First-principles data

[r2SCAN] Si-III, at 4.5 GPa (remark: metallic, and in good metals electrons carry most of the heat; the lattice part leaves out scattering by electrons, so may be too high): lowest ω_opt(Γ) (< 0 if imaginary) = 170.8 cm⁻¹, lattice thermal conductivity (κxx + κyy + κzz)/3 at 300 K = 30.14 W m⁻¹ K⁻¹, directionally averaged lattice thermal conductivity at 300 K without isotope scattering = 31.02 W m⁻¹ K⁻¹ [experiment: Si (Ia-3) at ambient pressure: thermal conductivity 20 W/(m K) (polycrystal, 300 K, measured total)]
[PET-OMat-S (machine-learned potential)] Zn2Pd4La in I4/mmm: lowest ω_opt(Γ) (< 0 if imaginary) = 53.31 cm⁻¹
[HSE06] TiPTe in Immm, at the lattice parameters of TiPSe: lowest ω_opt(Γ) (< 0 if imaginary) = 145.2 cm⁻¹
[PBEsol] AuYSSe in Cmm2: lowest ω_opt(Γ) (< 0 if imaginary) = 23.41 cm⁻¹
[PET-OMat-S+D3(BJ) (machine-learned potential)] Sn2ZrS4Se2 in Cm: lowest ω_opt(Γ) (< 0 if imaginary) = 40.54 cm⁻¹
[PET-OMAD-S (machine-learned potential)] NbPt in P4/nmm: lowest ω_opt(Γ) (< 0 if imaginary) = 65.38 cm⁻¹
[r2SCAN+D3(BJ)] RhO2F6 in P-1, at 2 GPa: lowest ω_opt(Γ) (< 0 if imaginary) = 68.28 cm⁻¹
[PET-OMat-S (machine-learned potential)] Sr3VO4 in P2/c: lowest ω_opt(Γ) (< 0 if imaginary) = 90.86 cm⁻¹
[r2SCAN] Ga3In3P4Sb2 in P3m1: lowest ω_opt(Γ) (< 0 if imaginary) = 27.84 cm⁻¹
[PBEsol] Al4GaN5 in I4/m: lowest ω_opt(Γ) (< 0 if imaginary) = 236.2 cm⁻¹, average electronic part of the relative permittivity = 5.612, lattice thermal conductivity (κxx + κyy + κzz)/3 at 300 K = 28.11 W m⁻¹ K⁻¹, lattice thermal conductivity perpendicular to the c axis at 300 K = 28.38 W m⁻¹ K⁻¹, c-axis phonon thermal conductivity κph at T = 300 K = 27.56 W m⁻¹ K⁻¹, directionally averaged lattice thermal conductivity at 300 K without isotope scattering = 28.28 W m⁻¹ K⁻¹
[r2SCAN] Zn2CdS3 in P3m1, at 1.5 GPa: lowest ω_opt(Γ) (< 0 if imaginary) = 44.15 cm⁻¹
[GAM] AlGa3InSb5 in R3m, under biaxial strain of -1% in the (0001) plane: lowest ω_opt(Γ) (< 0 if imaginary) = 30.11 cm⁻¹
[HSE06+D3] Al2Cd2Se5 in P-3m1, at the lattice parameters of Mg2Al2Se5: lowest ω_opt(Γ) (< 0 if imaginary) = 36.26 cm⁻¹
[r2SCAN] Zn3MgSe2Te2 in Pm: lowest ω_opt(Γ) (< 0 if imaginary) = 45.43 cm⁻¹
[PET-OMAD-S (machine-learned potential)] Nb2VRh in P4/mmm, +3% biaxial strain in the (001) plane: lowest ω_opt(Γ) (< 0 if imaginary) = 105.8 cm⁻¹
[PET-OMAD-S (machine-learned potential)] ZrPd3 in I4/mmm: lowest ω_opt(Γ) (< 0 if imaginary) = 133.5 cm⁻¹
[PET-MAD-S 1.6 (machine-learned potential)] AlInSc2N4 in R-3m: lowest ω_opt(Γ) (< 0 if imaginary) = 127.9 cm⁻¹
[SevenNet-0 (machine-learned potential)] CuCd2InSe4 in Cm, +2% biaxial strain in the (010) plane, other dimensions held: lowest ω_opt(Γ) (< 0 if imaginary) = 35.33 cm⁻¹
[PET-OMAD-S (machine-learned potential)] AuZr4Hf in P4/mmm: lowest ω_opt(Γ) (< 0 if imaginary) = 52.76 cm⁻¹
[PET-OMat-S (machine-learned potential)] cubic TaKO3, shear strain of +1.2% between the [001] and [110] directions: lowest ω_opt(Γ) (< 0 if imaginary) = -33.50 cm⁻¹
[MEAM (force field)] TiNi martensite, shear strain of +3.6% between the [100] and [010] directions (remark: doubtful: it relaxed to a cell whose proportions differ from the given one's by over 8%): lowest ω_opt(Γ) (< 0 if imaginary) = 196.8 cm⁻¹
[r2SCAN] Sn2Co in Fm-3m: lowest ω_opt(Γ) (< 0 if imaginary) = 147.5 cm⁻¹
[r2SCAN] β-MoGe2 in I4/mmm, [001] axis strained by +1.6%, remaining dimensions unchanged: lowest ω_opt(Γ) (< 0 if imaginary) = 182.7 cm⁻¹
[r2SCAN] Zn2Co2La4BC in I4/mmm: lowest ω_opt(Γ) (< 0 if imaginary) = -52.19 cm⁻¹